Mo3TiS2Te6 (P3m1, #156), at 1.5 GPa | r²SCAN+rVV10 | cell volume per atom: 23.1 Å3/atom
nevskite (BiSe) | GFN1-xTB (tight binding) | cell volume per atom: 26.7 Å3/atom; vs lab value: BiSe (Fm-3m): volume 26.87 Å³/atom (diffraction)
Pb3Si4C5 (P3m1, #156) | r²SCAN | cell volume per atom: 16.9 Å3/atom
Sn2Si4C3Ge3 (Pmm2), -2% biaxial strain in the (010) plane | PBEsol | cell volume per atom: 16.7 Å3/atom
CuAgIn5 (I4mm, #107) | PBEsol | cell volume per atom: 21.3 Å3/atom
Pb3AuPd12 (P4/mmm, #123) | PET-OMat-S (machine-learned potential) | cell volume per atom: 17.0 Å3/atom
PbSn3O8 (Pm, #6), +2% biaxial strain parallel to (001) | r²SCAN | cell volume per atom: 12.3 Å3/atom
Cd4SnSiO8 (P2/m), at 6 GPa | r²SCAN | cell volume per atom: 11.5 Å3/atom
NaBe4Bi3 (R-3m) | SCAN+rVV10 | cell volume per atom: 21.4 Å3/atom
Cu5AgRu2 (P3m1, #156) | PBEsol | cell volume per atom: 12.8 Å3/atom
FrLi3S2 (P-3m1) | vdW-DF2 | cell volume per atom: 34.2 Å3/atom
Tl2BeGeTe4 (I-42m, #121), I-42m ordering, 33% unlike pairs | PBEsol | cell volume per atom: 27.9 Å3/atom
Nb2Pb2BaO8 (R3m, #160) | SevenNet-l3i5+D3(BJ) (machine-learned potential) | cell volume per atom: 17.2 Å3/atom
Zr2Pr2O5S2 (I4/mmm, #139), +1.5% biaxial strain parallel to (001) | PET-OMat-S (machine-learned potential) | cell volume per atom: 18.2 Å3/atom
WMnRaO6 (P312, #149), at 6 GPa | PBEsol | cell volume per atom: 13.9 Å3/atom
AlIn5As2P4 (P1, #1), +1% biaxial strain parallel to (010) | HSE06 | cell volume per atom: 25.9 Å3/atom
AuNiAg2 (P4/mmm, #123), at 4.5 GPa | r²SCAN | cell volume per atom: 15.1 Å3/atom
hcp Ru (P63/mmc, #194) | EAM (force field) | cell volume per atom: 13.6 Å3/atom; vs lab value: volume 13.57 Å³/atom (diffraction)
Zn2Sn2SeTe3 (Cmmm, #65) | r²SCAN | cell volume per atom: 26.7 Å3/atom
Bi2ZnAuLa (P3m1, #156) | HSE06 | cell volume per atom: 29.9 Å3/atom
Ti3Si4C7 (R3m, #160), at 3 GPa | PET-OMat-S (machine-learned potential) | cell volume per atom: 11.5 Å3/atom
MoO2 (Pa-3, #205) | PBEsol | cell volume per atom: 10.2 Å3/atom; vs lab value: MoO2 (P21/c): volume 10.96 Å³/atom (diffraction)
Cs4Ag2AsBi (Amm2, #38) | r²SCAN | cell volume per atom: 40.9 Å3/atom
SrMgZnF6 (P312), +0.5% biaxial strain in the (0001) plane | HSE06 | cell volume per atom: 14.2 Å3/atom